Calculated properties

With r2SCAN, we obtain for Sr3VPO8 in R3m (at 5 GPa) a volume per atom of 13 Å³/atom.

With r²SCAN+D3(BJ), we obtain for the gallium lead bromide Ga2PbBr6 in R3 (biaxially strained by -1.5% in the (0001) plane) a volume per atom of 33 Å³/atom.

Calculations on RbBrF2 in R-3m with PBEsol yield a volume per atom of 27 Å³/atom.

Calculations on C40 VSi2 in P6222 with r2SCAN yield a volume per atom of 12 Å³/atom. Experimentally, it has a volume of 12.82 Å³/atom (diffraction).

Calculations on WCr5 intermetallic in Cmmm with PET-OMat-S (machine-learned potential) yield a volume per atom of 12 Å³/atom.

With PBEsol, we obtain for Sr2Ca2SbBiO in I4mm (-2% uniaxial strain along [001]) a volume per atom of 27 Å³/atom.

With HSE12s, we obtain for Y4Zr4Pb3Sb in I4mm a volume per atom of 27 Å³/atom.

With PBEsol, we obtain for the silver aluminum sulfide AgAlS2 in P6_3/mmc a volume per atom of 19 Å³/atom. As measured, AgAlS2 (P3m1) has a volume of 18.14 Å³/atom (diffraction).